{"formula": "GdLiS2", "sg": "R-3m", "case": "lattice parameters set to GdInS2 values", "xc": "DFT-PBEsol", "maximum local spin moment [μ_B]": 6.779}
{"formula": "Sb2S2Se", "sg": "R-3m", "xc": "DFT (LDA)", "remark": "doubtful: it relaxed to a cell whose proportions differ from the given one's by over 8%", "elastic stiffness c44 [GPa]": 45.44, "Poisson's ratio from the Hill-averaged bulk and shear moduli": 0.240}
{"formula": "Cs2NaInClF5", "sg": "I4mm", "xc": "DFT (r2SCAN)", "electron band mass [mₑ]": 0.56}
{"formula": "BaAuNiF6", "sg": "C2", "xc": "MACE-MPA-0 (machine-learned potential)", "volume [Å³ per atom]": 18.0}
{"formula": "PrRhNiGeSb", "sg": "P4/nmm", "case": "lattice parameters set to PrRhNiSnSb values", "xc": "PBEsol+SOC", "net magnetization [μB per atom]": 0.45}
{"formula": "TiGa2", "sg": "Cmmm", "xc": "SevenNet-0 (machine-learned potential)", "bulk modulus K [GPa]": 92}
{"formula": "Ba2SrY3Ag3Al3", "sg": "Imm2", "case": "on the lattice of Ba2SrY3Ag3In3", "xc": "HSE12", "N(E) within ~0.4 eV of EF [states/eV per atom]": 0.551}
{"formula": "Sc3NiGa3Ge2", "sg": "P-62m", "xc": "vdW-DF-cx", "N(E) within ~0.2 eV of EF [states/eV per atom]": 0.531}
{"formula": "Hf3RuRh2", "sg": "P4/mmm", "case": "pressure: 12 GPa", "xc": "mBEEF", "N(E) within ~0.2 eV of EF [states/eV per atom]": 0.677}
{"formula": "Pb3Nb2O8", "sg": "R-3m", "xc": "DFT (LDA)", "hole effective mass mh* harmonically averaged over directions [mₑ]": 0.887}
{"formula": "LaHgGa", "sg": "P63/mmc", "case": "lattice parameters set to LaZnGa values", "xc": "HISS", "calculated bandgap energy [eV]": 0.00}
{"formula": "gray As", "xc": "PET-OMat-S+D3(BJ) (machine-learned potential)", "volume [Å³ per atom]": 21.1, "experimental value": "volume 21.52 Å³/atom (299 K, diffraction)"}
{"formula": "Cr8Ni", "sg": "I4/mmm", "xc": "DFT-PBEsol", "volume [Å³ per atom]": 11.1}
{"formula": "CoPt6Ni5", "sg": "Cmmm", "xc": "PBEsol+DMFT", "maximum PM-phase persistent d-shell moment [μ_B]": 1.360, "largest instantaneous d-shell moment m_inst [μ_B]": 1.825, "quasiparticle mass enhancement factor m*/mb": 1.874}
{"formula": "Co7Cu", "sg": "Imm2", "xc": "EAM (force field)", "bulk modulus K [GPa]": 180}
{"formula": "Zn2PN3", "sg": "Cmc21", "case": "(001)-plane biaxial strain: +1%", "xc": "DSH", "calculated minimum direct energy gap [eV]": 5.400}
{"formula": "WCuNi6", "sg": "P4/mmm", "xc": "LDA (VWN)", "N(E) within ~0.2 eV of EF [states/eV per atom]": 0.748}
{"formula": "C4Br4S3", "sg": "P-1", "case": "-1.5% biaxial strain in the (010) plane", "xc": "HSE06+D3", "remark": "doubtful", "hole effective mass mh* harmonically averaged over directions [mₑ]": 3.486}
{"formula": "Au3InSb2", "sg": "Cmcm", "case": "+2% uniaxial strain along [100], other dimensions held", "xc": "DFT (r2SCAN)", "average nearest-neighbor distance [angstrom]": 2.836, "shortest bond length from In to its first coordination sphere [angstrom]": 2.901, "largest In–ligand distance in the first coordination shell [angstrom]": 2.902}
{"formula": "TaCo4Au", "sg": "F-43m", "xc": "TM", "remark": "doubtful", "volume [Å³ per atom]": 12.4}
{"formula": "Y5S7", "sg": "C2/m", "xc": "vdW-DF-cx", "N(E) within ~0.4 eV of EF [states/eV per atom]": 0.179}
{"formula": "TiCoCu", "sg": "I4mm", "case": "+0.8% biaxial strain in the (001) plane", "xc": "DFT-PBEsol", "N(E) within ~0.2 eV of EF [states/eV per atom]": 0.794, "Fermi-surface average of vF [10⁵ m/s]": 2.055, "near-EF spin polarization [%]": -12.71, "maximum local spin moment [μ_B]": 0.472, "ΔE vs. the undeformed cell [meV/atom]": 1.068, "mean in-plane stress (negative in compression) [GPa]": 1.959}
{"formula": "TiCu3", "sg": "Pmmn", "xc": "EAM (force field)", "volume [Å³ per atom]": 13.3}
{"formula": "TaNbO5", "sg": "Pm", "case": "pressure: 5 GPa", "xc": "DFT (r2SCAN)", "volume [Å³ per atom]": 13.5}